According to DFT (LDA), orthorhombic CaCoAuSiGe in Imm2 (1/1 superlattice) has a calculated band gap of 0.00 eV.

At the DD-RSH-CAM level, monoclinic LaAgO2 in P2/c shows a calculated band gap of 3.82 eV.

According to DFT-PBEsol, rhombohedral NbWB4 in R3m (1/1 superlattice) has a calculated band gap of 0.00 eV.

At the mBJ level, hexagonal ordered Na0.5Li0.5BC in P-6m2 (2/2 superlattice) shows a calculated band gap of 2.00 eV.

At the DFT-PBEsol level, cubic Mo3Rh in Pm-3n shows a calculated band gap of 0.00 eV.

At the DFT-HSE06 level, tetragonal ordered CdSi0.5Ge0.5N2 in I-4 (1/1 superlattice) shows a calculated band gap of 2.59 eV.

According to HSEsol, WZ GaAs has a calculated band gap of 1.25 eV. Experimentally, GaAs (zincblende, F-43m) has a band gap of 1.43 eV.

At the r2SCAN+SOC level, Ta4W2TiAl in P4/mmm (2 + 2 superlattice) shows a calculated band gap of 0.00 eV.

According to DFT-HSE06, MnP-type PdSi has a calculated band gap of 0.00 eV. Experimentally, it has a band gap of 0 eV (B31, a metal, no gap).

At the DFT-HSE06 level, rocksalt InSe in Fm-3m shows a calculated band gap of 0.00 eV. Measurements on InSe (γ (InSe-I)) find a band gap of 1.27 eV (298 K).

According to v2-sregTM, rhombohedral VSe2 in R3m has a calculated band gap of 0.00 eV.

According to DFT-HSE06, tetragonal Ca2LaGeN in P4/mmm has a calculated band gap of 0.00 eV.

At the DD-r2SCANH level, α-cristobalite GeO2 shows a calculated band gap of 7.39 eV. When GeO2 (rutile, P42/mnm) is measured, the band gap is 4.68 eV (10 K, optical absorption).

According to DFT-PBEsol, Ag8InSbBi2 in P-4m2 (2 + 2 superlattice) has a calculated band gap of 0.00 eV.

According to DFT-PBEsol, hexagonal RuC in P-6m2 has a calculated band gap of 0.00 eV.

At the DFT-HSE06 level, tetragonal GdYIn2Al4 in P4/mmm (2/2 superlattice) shows a calculated band gap of 0.00 eV.

At the DFT-HSE06 level, triclinic MgMnW2O8 in P-1 (2/2 superlattice) (remark: not the ground state) shows a calculated band gap of 3.35 eV.

According to DFT-r2SCAN, monoclinic ordered TiTa0.5Nb0.5Bi in P21/m (2/2 superlattice) has a calculated band gap of 0.00 eV.

At the HSE06+D3(BJ) level, a sheet of Ti2PSe2 shows a calculated band gap of 0.00 eV.

At the B3LYP level, trigonal BaInSnH in P3m1 shows a calculated band gap of 1.14 eV.

According to DFT-r2SCAN, orthorhombic ZrTa3Al2 in Fmm2 has a calculated band gap of 0.00 eV.

According to DFT-PBEsol, hexagonal Sc2Co3Ir3B4 in P6/mmm (2/2 superlattice) has a calculated band gap of 0.00 eV.

At the DFT-HSE06 level, orthorhombic Cr5Ge in Cmmm shows a calculated band gap of 0.00 eV.

According to DFT-HSE06, L12 MnNi3 in Pm-3m has a calculated band gap of 0.00 eV. In experiments on it, the band gap is 0 eV (ordered fcc, metallic, no gap).

At the MVS level, rocksalt MgSe in Fm-3m shows a calculated band gap of 2.94 eV. Experiment gives MgSe (zinc blende, F-43m) a band gap of 4.05 eV (300 K).

According to DFT-PBEsol, Co2Cu3Pd3 in Pmmm (1 + 1 superlattice) has a calculated band gap of 0.00 eV.

According to DFT-HSE06, orthorhombic Ti3Sb in Cmcm has a calculated band gap of 0.00 eV. In the lab, Ti3Sb (phase not stated) shows a band gap of 0 eV (a metal, no gap).

According to HSE03, tetragonal Hf2Zr2C in P4/mmm (1/1 superlattice) has a calculated band gap of 0.00 eV.

According to AM05, tetragonal CaLiGa3 in I-4m2 has a calculated band gap of 0.00 eV.

At the DFT-PBEsol level, orthorhombic InCrFBrCl in Pmm2 (2/2 superlattice) shows a calculated band gap of 0.00 eV.

At the DFT-HSE06 level, YLu in P-3m1 (4 + 4 superlattice) shows a calculated band gap of 0.00 eV.

According to PBEsol+SOC, tetragonal Rh6CoNi in P4/mmm (1/1 superlattice) has a calculated band gap of 0.00 eV.